Computed values

| Crystal | Space group | Case | Theory | Remark | Result | lab value |
|---|---|---|---|---|---|---|
| InAl2As3 | P1 | P substituting for As (site 6 of 6), 1 in 12 | HSE06 | - | calculated maximum bandgap in the neighbourhood of the Fermi energy 1.907 eV; calculated energy gap between occupied and unoccupied states 1.907 eV | - |
| hexagonal LiO | P63/mmc, No. 194 | Ag-on-Li substitution (Ag_{Li}) (site 2 of 2), 1 in 16 | HSE06 | - | calculated maximum bandgap in the neighbourhood of the Fermi energy 3.568 eV; calculated energy gap between occupied and unoccupied states 3.568 eV | undoped LiO (P63/mmc): optical gap = 3.0 eV (powder, 295 K, UV/Vis diffuse reflectance) |
| Tl3OAt | P63/mmc, No. 194 | neutral At-site vacancy (V_{At}), 30-atom cell | DD-r2SCANH | - | calculated maximum bandgap in the neighbourhood of the Fermi energy 1.579 eV; maximum spin magnetic moment on a single atom 0.023 Bohr magnetons | - |
| BaCuO6I | P312, No. 149 | - | r2SCANh | - | calculated maximum bandgap in the neighbourhood of the Fermi energy 2.184 eV; calculated energy gap between occupied and unoccupied states 2.184 eV; maximum spin magnetic moment on a single atom 1.065 Bohr magnetons | - |
| tetragonal SrMoO4 | - | Hf-on-Sr substitution (Hf_{Sr}), 1 in 4 | DD-r2SCANH | - | calculated maximum bandgap in the neighbourhood of the Fermi energy 2.568 eV; calculated energy gap between occupied and unoccupied states 2.296 eV; total spin moment per cell 2 Bohr magnetons; maximum spin magnetic moment on a single atom 0.779 Bohr magnetons | - |
| TiWO5 | Pmm2, No. 25 | Ga-on-Ti substitution (Ga_{Ti}), 25% Ga | HSE06 | - | calculated maximum bandgap in the neighbourhood of the Fermi energy 1.111 eV; calculated energy gap between occupied and unoccupied states 0.000 eV | - |
| TaRhCuGa | F-43m, No. 216 | neutral Ta-site vacancy (V_{Ta}), 32-atom cell | HSE06 | - | calculated maximum bandgap in the neighbourhood of the Fermi energy 0.379 eV; calculated energy gap between occupied and unoccupied states 0.000 eV | - |
| KScO2 | P63/mmc, No. 194 | - | HISS | - | calculated maximum bandgap in the neighbourhood of the Fermi energy 6.359 eV; calculated energy gap between occupied and unoccupied states 6.359 eV | - |
| Fr5AgSb2 | R-3m, No. 166 | Sn-on-Sb substitution (Sn_{Sb}), 1 in 8 | r2SCAN | - | calculated maximum bandgap in the neighbourhood of the Fermi energy 0.205 eV; calculated energy gap between occupied and unoccupied states 0.000 eV | - |
| chalcopyrite CuGaS2 | I-42d, No. 122 | Ti-on-Ga substitution (Ti_{Ga}), 25% Ti | PBEsol | doubtful | calculated maximum bandgap in the neighbourhood of the Fermi energy 0.677 eV | undoped CuGaS2 (chalcopyrite, I-42d): band gap = 2.43 eV (direct) |
| La2Cl5At | Pm, No. 6 | neutral La-site vacancy (V_{La}) (next to 1 At and 8 Cl), 32-atom cell | PBEsol | - | calculated maximum bandgap in the neighbourhood of the Fermi energy 2.425 eV; calculated energy gap between occupied and unoccupied states 0.000 eV | - |
| tetragonal BaO2 | I4/mmm | B substituting for O, 1 in 16 | DD-RSH-CAM | - | calculated maximum bandgap in the neighbourhood of the Fermi energy 3.322 eV; calculated energy gap between occupied and unoccupied states 1.770 eV; total spin moment per cell 1 Bohr magnetons; maximum spin magnetic moment on a single atom 0.081 Bohr magnetons | - |
| Hf2S3Se | Pm, No. 6 | neutral Se self-interstitial (Se_{i}), 24-atom cell | HSE06+D3(BJ) | - | calculated maximum bandgap in the neighbourhood of the Fermi energy 1.483 eV; calculated energy gap between occupied and unoccupied states 1.483 eV | - |
| orthorhombic BaLaAuTe3 | Cmcm | neutral tellurium antisite on the gold site, cell size N_atoms = 36 | HSE06 | - | calculated maximum bandgap in the neighbourhood of the Fermi energy 1.481 eV; calculated energy gap between occupied and unoccupied states 0.000 eV | - |
| chalcopyrite AgAlTe2 | - | Cl-on-Te substitution (Cl_{Te}), 1 in 16 | HSE06 | - | calculated maximum bandgap in the neighbourhood of the Fermi energy 1.745 eV; calculated energy gap between occupied and unoccupied states 0.000 eV | undoped AgAlTe2 (I-42d): band gap = 2.35 eV |
| Y2OS2 | P21/c, No. 14 | P-on-S substitution (P_{S}) (5-fold site), 1 in 16 | DD-r2SCANH | doubtful | calculated maximum bandgap in the neighbourhood of the Fermi energy 2.073 eV | - |